GGA-PBE gives γ-TiAl [P4/mmm] (-3% biaxial strain in the (001) plane) a theoretical electronic band gap of 0.0 eV. In the lab, unstrained TiAl (phase not stated) shows a band gap of 0 eV (metallic, no gap).
PBE+D3(BJ) gives tetragonal MgZn2O3 [#119] (+1.5% uniaxial strain parallel to [001]) a volume per atom of 12 Å3/atom.
GFN1-xTB (tight binding) gives hexagonal diamond Si [#194] (biaxially strained by +3% in the (10-10) plane) a theoretical lowest direct band-gap energy E_dir of 0.776 eV. Experiment gives unstrained Si (Fd-3m) a smallest direct gap of 3.4 eV (300 K).
PBEsol on HSE06 bands + SOC gives BeTe [F-43m] (+1.6% biaxial strain in the (001) plane) a 300 K electron mobility averaged over x, y and z of 478.0 cm²/(V s), an electron mobility (strain-plane average, 300 K) of 645.6 cm²/(V s), an out-of-plane electron mobility at 300 K under in-plane strain of 142.8 cm²/(V s), an orientation-averaged mobility of holes at 300 K of 835.8 cm²/(V s), a hole mobility at 300 K averaged over directions in the strained plane of 793.1 cm²/(V s) and an out-of-plane hole mobility at 300 K (normal to the strain plane) of 921.2 cm²/(V s). As measured, unstrained BeTe (zincblende, F-43m) has a hole mobility of 20 cm²/(V s) (298 K).
GLLB-SC gives trigonal HgZn2S3 [#156] a m_e* of 0.15 m_0.
GGA-PBEsol predicts that hexagonal CdSe has an elastic constant C13 of 38.03 GPa, an elastic constant C33 of 82.37 GPa, an elastic constant C44 of 12.69 GPa, a VRH Poisson's ratio of 0.370, a longitudinal sound velocity v_l (polycrystalline) of 3.576 km s⁻¹ and an aggregate shear-wave velocity V_S of 1.623 km s⁻¹. Measurements on CdSe (P63mc) find a C13 of 39.3 GPa (hexagonal, single crystal, constant electric field), a C33 of 83.6 GPa (hexagonal, single crystal, constant electric field), a C44 of 13.17 GPa (hexagonal), a Poisson's ratio of 0.37, a longitudinal speed of sound of 3.86 km/s (single crystal, 300 K, piezoelectrically active mode) and a transverse speed of sound of 1.54 km/s (300 K).
r²SCAN predicts that trigonal PtCuAl [#156] has an E_f of -0.4 eV per atom.
AM05 predicts that tetragonal ZnF2 (under 3 GPa) has a theoretical electronic band gap of 3.6 eV. In the lab, ZnF2 (P42/mnm) at ambient pressure shows a band gap of 7.0 eV.
EAM (force field) gives L12 Pd3Pt [Pm-3m] a volume per atom of 15 Å3/atom.
vdW-DF2 predicts that L12 AuCu3 has a DOS within ~0.2 eV of E_F of 0.295 states/eV per atom.
PET-OMat-S (machine-learned potential) gives gamma-ZrH a volume per atom of 13 Å3/atom. Measurements on ZrH (P42/mmc) find a volume of 13.01 Å³/atom (diffraction).
LDA gives tetragonal HfVCSi [#123] a DOS within ~0.2 eV of E_F of 0.658 states/eV per atom and a ⟨v_F⟩ of 3.078 10⁵ m/s.
GGA-PBE gives V [Im-3m] a DOS within ~0.2 eV of E_F of 1.798 states/eV per atom, a ⟨v_F⟩ of 3.897 10⁵ m/s, a direction-averaged ω_p of 8.080 eV and an orientationally averaged ρλ figure of merit of 3.490 10⁻¹⁶ Ω m². Experiment gives it a plasma energy of 5.2 eV.
PET-OMAD-S (machine-learned potential) predicts that FeSi-type RuSi [#198] has a B_0 of 203 GPa.
GGA-PBEsol predicts that cubic ZnTe [#216] (biaxially strained by -2.4% in the (001) plane) has a direction-averaged hole mass m_h (harmonic mean) of 0.185 m_0, a shear modulus (VRH average) of 23.94 GPa, a Young's modulus (Voigt–Reuss–Hill average) of 63.05 GPa, an E(ε) − E(0) of 8.290 meV/atom and a VRH Poisson's ratio of 0.317. In experiments on ZnTe (F-43m), the Young's modulus is 61 GPa (literature aggregate value). In experiments on unstrained ZnTe (F-43m), the shear modulus is 23.4 GPa and the Poisson's ratio is 0.3. In experiments on unstrained ZnTe (zincblende, F-43m), the hole mass is 0.6 m_e.
r²SCAN predicts that kotulskite (PdTe) [#194] (biaxially strained by +1.5% in the (0001) plane) has a volume per atom of 22 Å3/atom. Experiment gives unstrained PdTe (P63/mmc) a volume of 21.17 Å³/atom (diffraction).
SevenNet-0 (machine-learned potential) predicts that HfWC [P3m1] has a volume per atom of 14 Å3/atom.
r²SCAN predicts that tetragonal Al4P3As [#115] (remark: doubtful: it includes the strain energy of another functional's geometry) has an E_f of -0.7 eV per atom.
RPBE gives D022 TiAl3 a DOS within ~0.4 eV of E_F of 0.453 states/eV per atom.
PBE+D3(BJ) predicts that rhombohedral Sb [#166] (under 0.5 GPa) has a volume per atom of 30 Å3/atom. Measurements on Sb (R-3m) at ambient pressure find a volume of 30.21 Å³/atom (299 K, diffraction).
B3LYP predicts that cubic LiCdP [#216] (using the LiZnP cell parameters) has a theoretical electronic band gap of 2.3 eV. As measured, unstrained LiCdP (half-Heusler, F-43m) has a band gap of 1.3 eV.
LDA gives rocksalt KCl a B_0 of 24 GPa. Experiment gives it a bulk modulus of 17 GPa (sylvite, 298 K).
rVV10 gives ScYN2 [P4/nmm] (remark: doubtful: it includes the strain energy of another functional's geometry) an E_f of -1.9 eV per atom.
PET-OMat-S (machine-learned potential) predicts that trigonal AgCuSn2 [#164] has a lowest ω_opt(Γ) (< 0 if imaginary) of 77.51 cm⁻¹.
GGA-PBE predicts that cubic TaWMo2 [#225] has a DOS within ~0.2 eV of E_F of 0.454 states/eV per atom and a ⟨v_F⟩ of 7.372 10⁵ m/s.
PET-MAD-S 1.6+D3(BJ) (machine-learned potential) predicts that rhombohedral MgGeN2 [#166] (remark: without LO-TO splitting) has a highest Γ-point phonon frequency of 744 cm⁻¹.
HSE06@PBE gives w-BN [P63mc] a theoretical lowest direct band-gap energy E_dir of 9.993 eV. In experiments on BN (hexagonal (h-BN), P63/mmc), the smallest direct gap is 6.45 eV (film, doped, 300 K, photocurrent excitation spectroscopy).
GGA-PBEsol gives blue gold (AuIn2) (under 2 GPa) a DOS within ~0.2 eV of E_F of 0.336 states/eV per atom, a ⟨v_F⟩ of 11.57 10⁵ m/s, a direction-averaged ω_p of 7.520 eV and an orientationally averaged ρλ figure of merit of 10.91 10⁻¹⁶ Ω m².
PET-OMat-S (machine-learned potential) gives cubic Mo3Ag [#223] an E_f of 0.4 eV per atom.
GGA-PBEsol predicts that cubic LaSc3P4 [#221] has a theoretical electronic band gap of 0.0 eV.
GFN1-xTB (tight binding) predicts that tetragonal RuO2 [#136] (+2.25% uniaxial strain parallel to [110]) has an E(ε) − E(0) of 3.943 meV/atom and a uniaxial stress (tension positive) of 4.385 GPa.
r²SCAN predicts that B2 MgAg [Pm-3m] (+2.4% biaxial strain in the (110) plane, other dimensions held) (remark: doubtful) has an E(ε) − E(0) of 10.16 meV/atom.